First-principles data

PET-OMat-S (machine-learned potential) predicts that WMoN3F3 in Cm (-1.2% biaxial strain in the (100) plane) has a V/N of 16 Å3/atom.

PBEsol predicts that VSi3 in #223 has a V/N of 13 Å3/atom.

SevenNet-0 (machine-learned potential) predicts that La2BiAlO6 in #123 has a V/N of 14 Å3/atom.

GFN1-xTB (tight binding) predicts that AlB5N6 in #189 (+1.5% uniaxial strain along [1-100]) has a V/N of 10 Å3/atom.

PBE+D3(BJ) gives W4S7Se in #6 (+1% uniaxial strain along [010]) a V/N of 18 Å3/atom.

PBEsol predicts that Ru2Rh in #63 (-0.8% uniaxial strain along [100]) has a V/N of 13 Å3/atom.

r2SCAN predicts that In3As2Sb in P3m1 (+1.5% uniaxial strain along [11-20]) has a V/N of 31 Å3/atom.

WC gives TaSbO5 in #107 a V/N of 19 Å3/atom.

r2SCAN gives C14 YOs2 in #194 a V/N of 18 Å3/atom.

PBEsol gives W3MoGe3Si5 in #99 (-1.2% biaxial strain in the (001) plane) a V/N of 14 Å3/atom.

Experimentally, SnO2 (P42/mnm) has a volume of 11.92 Å³/atom (diffraction). PBE gives tetragonal rutile tin dioxide a V/N of 13 Å3/atom.

EAM (force field) predicts that NiCo2CuAl2 in #115 has a V/N of 15 Å3/atom.

r2SCAN gives Zn2SSe in #8 a V/N of 21 Å3/atom.

PBE predicts that Zr2Si6C5Ge3 in P3m1 has a V/N of 15 Å3/atom.

PBE gives CaCoCO2 in #123 a V/N of 11 Å3/atom.

PBE gives MgSn2SSe2 in P-3m1 a V/N of 25 Å3/atom.

r2SCAN gives Ti4CN3 in Pm-3m (at 7.5 GPa) a V/N of 9 Å3/atom.

LDA gives IrFe in #166 a V/N of 12 Å3/atom.

LDA predicts that WTiS3Se in #156 has a V/N of 18 Å3/atom.

PBE gives CuGaTi2O6 in R3 (-0.8% uniaxial strain along [1-100]) a V/N of 10 Å3/atom.

PBE gives RuCoNiAl6 in #156 a V/N of 16 Å3/atom.

Experimentally, NbN (Fm-3m) at ambient pressure has a volume of 10.57 Å³/atom (diffraction). PET-OMAD-S (machine-learned potential) predicts that δ-niobium nitride (at 4.5 GPa) has a V/N of 10 Å3/atom.

rVV10 predicts that SbGe2BiSe5 in #156 has a V/N of 27 Å3/atom.

In the lab, Ba2In2O5 (Ima2) shows a volume of 16.97 Å³/atom (diffraction). PBE gives Ba2In2O5 (barium indate) in #25 a V/N of 18 Å3/atom.